Calculated properties

crystal  space group  case  functional  remark  result  experimental value
Ge3SiO8  R-3  under uniaxial strain of +1.6% in the [1-100] direction  DFT-PBEsol  -  cell parameter along the c axis 8.145 angstrom; mass density 6.107 g/cm3; mean nearest-neighbour distance 1.859 angstrom; smallest first-neighbour distance of germanium 1.893 angstrom; longest Ge bond length in the first coordination shell 1.974 angstrom; average strain perpendicular to the loading direction -0.370 %  -
Rb2O6IBr  R3m  +0.5% biaxial strain in the (10-10) plane  DFT-r2SCAN  -  cell parameter along the c axis 16.13 angstrom; mass density 4.227 g/cm3; mean nearest-neighbour distance 2.005 angstrom; smallest first-neighbour distance of iodine 1.809 angstrom; longest I bond length in the first coordination shell 1.809 angstrom  -
Hf3ZrSi4S4  I4mm  +0.8% biaxial strain in the (100) plane  DFT-PBE  -  cell parameter along the c axis 16.37 angstrom; mass density 7.025 g/cm3; mean nearest-neighbour distance 2.598 angstrom; smallest first-neighbour distance of sulfur 2.649 angstrom; longest S bond length in the first coordination shell 3.211 angstrom; out-of-plane strain normal to (100) -0.338 %  -
MnCl2  P4_2/nmc  -  PBE+D3(BJ)  not the ground state; doubtful  cell parameter along the c axis 10.19 angstrom  -
wurtzite SiGe  P6_3mc  biaxially strained by +1.6% in the (10-10) plane  DFT-PBEsol  -  cell parameter along the c axis 6.566 angstrom; mass density 3.808 g/cm3; mean nearest-neighbour distance 2.408 angstrom; smallest first-neighbour distance of silicon 2.408 angstrom; longest Si bond length in the first coordination shell 2.448 angstrom; out-of-plane strain normal to (10-10) -0.701 %  -
TaZr2N3  I4/mmm  +3% uniaxial strain along [100]  DFT-r2SCAN  -  cell parameter along the c axis 13.53 angstrom; mass density 9.599 g/cm3; mean nearest-neighbour distance 2.227 angstrom; smallest first-neighbour distance of tantalum 2.237 angstrom; longest Ta bond length in the first coordination shell 2.278 angstrom; average strain perpendicular to the loading direction -0.956 %  -
AgCoO2  R-3m  -  DFT-PBEsol  doubtful  cell parameter along the c axis 18.30 angstrom; average of the 6 shortest interatomic distances from the Ag site 2.629 angstrom  a = 2.873, c = 18.336 Å (3-layer polytype, powder)
SnGeSe2  R-3m  under uniaxial strain of +3.6% in the [11-20] direction  DFT-PBEsol  -  cell parameter along the c axis 19.75 angstrom; mass density 5.997 g/cm3; mean nearest-neighbour distance 2.840 angstrom; smallest first-neighbour distance of selenium 2.805 angstrom; longest Se bond length in the first coordination shell 2.969 angstrom; average strain perpendicular to the loading direction -1.068 %  -
MgZnO2  R3m  -1% biaxial strain in the (10-10) plane  DFT-PBE  -  cell parameter along the c axis 15.75 angstrom; mass density 4.158 g/cm3; mean nearest-neighbour distance 1.983 angstrom; smallest first-neighbour distance of magnesium 1.979 angstrom; longest Mg bond length in the first coordination shell 1.982 angstrom; out-of-plane strain normal to (10-10) 0.964 %  -
LaLuO2S  P3m1  biaxially strained by -0.75% in the (0001) plane  DFT-PBE  doubtful  cell parameter along the c axis 8.138 angstrom; smallest first-neighbour distance of oxygen 1.972 angstrom  -
GaAlO3  R32  biaxially strained by -1.2% in the (11-20) plane  DFT-PBEsol  -  cell parameter along the c axis 26.21 angstrom; mass density 5.335 g/cm3; mean nearest-neighbour distance 1.874 angstrom; smallest first-neighbour distance of gallium 1.886 angstrom; longest Ga bond length in the first coordination shell 2.082 angstrom; out-of-plane strain normal to (11-20) 0.853 %  -
Pb2ZrTiO6  Pmm2  -  DFT-PBE  doubtful  cell parameter along the c axis 4.487 angstrom  -
Al2TeSe  R3m  -  PBE+D3(BJ)  doubtful  cell parameter along the c axis 24.93 angstrom  -
Hf2GeSiO8  I-4  under uniaxial strain of +3% in the [100] direction  DFT-PBEsol  -  cell parameter along the c axis 10.36 angstrom; mass density 8.038 g/cm3; mean nearest-neighbour distance 1.795 angstrom; smallest first-neighbour distance of hafnium 2.106 angstrom; longest Hf bond length in the first coordination shell 2.314 angstrom; average strain perpendicular to the loading direction -0.924 %  -
Zn2TiSnO6  R3  -  DFT-PBEsol  doubtful  cell parameter along the c axis 13.95 angstrom  -
10H-ZnS  -  biaxially strained by +1.5% in the (10-10) plane  DFT-PBE  -  cell parameter along the c axis 31.93 angstrom; mass density 3.934 g/cm3; mean nearest-neighbour distance 2.363 angstrom; smallest first-neighbour distance of zinc 2.362 angstrom; longest Zn bond length in the first coordination shell 2.384 angstrom; out-of-plane strain normal to (10-10) -1.157 %  unstrained ZnS (wurtzite 10H, P63mc): a = 3.824, c = 31.2 Å; unstrained ZnS (α, P63mc): density = 3.98 g/cm³ (300 K)
AlBSb2  P-6m2  -  PBE+D3(BJ)  doubtful  cell parameter along the c axis 7.829 angstrom  -
ScGe2SbTe5  P3m1  biaxially strained by +0.5% in the (10-10) plane  rev-vdW-DF2  -  cell parameter along the c axis 17.14 angstrom; mass density 5.976 g/cm3; mean nearest-neighbour distance 2.930 angstrom; smallest first-neighbour distance of antimony 2.972 angstrom; longest Sb bond length in the first coordination shell 3.270 angstrom; out-of-plane strain normal to (10-10) -0.361 %  -
ZrTi6N7  R-3m  under uniaxial strain of +1.5% in the [1-100] direction  DFT-PBE  -  cell parameter along the c axis 51.94 angstrom; mass density 5.641 g/cm3; mean nearest-neighbour distance 2.140 angstrom; smallest first-neighbour distance of zirconium 2.253 angstrom; longest Zr bond length in the first coordination shell 2.263 angstrom; average strain perpendicular to the loading direction -0.363 %  -
YSc3O6  R3  biaxially strained by +3% in the (11-20) plane  DFT-PBE  -  cell parameter along the c axis 14.91 angstrom; mass density 4.102 g/cm3; mean nearest-neighbour distance 2.098 angstrom; smallest first-neighbour distance of oxygen 2.065 angstrom; longest O bond length in the first coordination shell 2.431 angstrom; out-of-plane strain normal to (11-20) -2.528 %  -
FeCo2  R3m  biaxially strained by -3% in the (10-10) plane  DFT-PBEsol  -  cell parameter along the c axis 10.69 angstrom; mass density 9.043 g/cm3; mean nearest-neighbour distance 2.332 angstrom; smallest first-neighbour distance of iron 2.207 angstrom; longest Fe bond length in the first coordination shell 2.851 angstrom; out-of-plane strain normal to (10-10) 2.514 %  -
ScGaAl2O6  R3  +2.4% biaxial strain in the (10-10) plane  DFT (LDA)  -  cell parameter along the c axis 13.71 angstrom; mass density 4.564 g/cm3; mean nearest-neighbour distance 1.897 angstrom; smallest first-neighbour distance of scandium 2.009 angstrom; longest Sc bond length in the first coordination shell 2.223 angstrom; out-of-plane strain normal to (10-10) -1.759 %  -
scheelite-type SmAsO4  -  under uniaxial strain of -1.2% in the [100] direction  DFT-PBEsol  -  cell parameter along the c axis 11.34 angstrom; mass density 6.568 g/cm3; mean nearest-neighbour distance 1.832 angstrom; smallest first-neighbour distance of oxygen 1.718 angstrom; longest O bond length in the first coordination shell 1.722 angstrom; average strain perpendicular to the loading direction 0.491 %  -
Ta5N6  P6_3/mcm  biaxially strained by +4.5% in the (10-10) plane  DFT-PBEsol  -  cell parameter along the c axis 10.82 angstrom; mass density 12.87 g/cm3; mean nearest-neighbour distance 2.158 angstrom; smallest first-neighbour distance of nitrogen 2.140 angstrom; longest N bond length in the first coordination shell 2.273 angstrom; out-of-plane strain normal to (10-10) -2.536 %  unstrained Ta5N6 (hexagonal, P63/mcm): a = 5.16, c = 10.27 Å (X-ray and neutron diffraction)
MnCo2Ni  P4mm  -  DFT-PBE  doubtful  cell parameter along the c axis 7.072 angstrom  -
CoNiSi4  R-3m  under uniaxial strain of +0.5% in the [1-100] direction  DFT-PBEsol  -  cell parameter along the c axis 37.02 angstrom; mass density 5.015 g/cm3; mean nearest-neighbour distance 2.281 angstrom; smallest first-neighbour distance of nickel 2.301 angstrom; longest Ni bond length in the first coordination shell 2.391 angstrom; average strain perpendicular to the loading direction -0.142 %  -
Pb2CdH6  I4/mmm  -  DFT-PBEsol  doubtful  cell parameter along the c axis 12.23 angstrom; average of the 2 shortest interatomic distances from the Cd site 1.857 angstrom  -
Pb2GaNbO6  P4/mmm  +1% biaxial strain in the (100) plane  DFT-PBEsol  -  cell parameter along the c axis 8.015 angstrom; mass density 8.810 g/cm3; mean nearest-neighbour distance 2.112 angstrom; smallest first-neighbour distance of oxygen 1.973 angstrom; longest O bond length in the first coordination shell 2.030 angstrom; out-of-plane strain normal to (100) -0.674 %  -
LaAgZn  P-6m2  under uniaxial strain of +1% in the [11-20] direction  DFT-PBE  -  cell parameter along the c axis 3.663 angstrom; mass density 7.211 g/cm3; mean nearest-neighbour distance 2.918 angstrom; smallest first-neighbour distance of lanthanum 3.285 angstrom; longest La bond length in the first coordination shell 3.663 angstrom; average strain perpendicular to the loading direction -0.421 %  -
β-Si3N4  P63/m  -2% biaxial strain in the (10-10) plane  DFT-PBE  -  cell parameter along the c axis 2.867 angstrom; mass density 3.217 g/cm3; mean nearest-neighbour distance 1.728 angstrom; smallest first-neighbour distance of silicon 1.725 angstrom; longest Si bond length in the first coordination shell 1.746 angstrom; out-of-plane strain normal to (10-10) 1.419 %  unstrained Si3N4 (β, P63/m): a = 7.607, c = 2.911 Å (ceramic, sintered with BeO and MgO additions, X-ray diffraction), density = 3.19 g/cm³ (x-ray diffraction)
tetragonal Tl2Ba2CuO6  -  biaxially strained by +2.25% in the (100) plane  DFT-PBE  -  cell parameter along the c axis 24.38 angstrom; mass density 7.471 g/cm3; mean nearest-neighbour distance 2.145 angstrom; smallest first-neighbour distance of copper 1.924 angstrom; longest Cu bond length in the first coordination shell 1.997 angstrom  unstrained Tl2Ba2CuO6 (I4/mmm): density = 8.06 g/cm³; unstrained Tl2Ba2CuO6 (Tl-2201, tetragonal, I4/mmm): a = 3.87, c = 23.28 Å (X-ray diffraction)
zircon-type ThGeO4  -  under uniaxial strain of -2% in the [100] direction  DFT-r2SCAN  -  cell parameter along the c axis 6.601 angstrom; mass density 7.174 g/cm3; mean nearest-neighbour distance 1.846 angstrom; smallest first-neighbour distance of oxygen 1.753 angstrom; longest O bond length in the first coordination shell 1.754 angstrom; average strain perpendicular to the loading direction 0.423 %  unstrained ThGeO4 (I41/amd): a = 7.238, c = 6.53 Å (powder X-ray diffraction); unstrained ThGeO4 (zircon (β), I41/amd): density = 7.08 g/cm³ (directly measured density)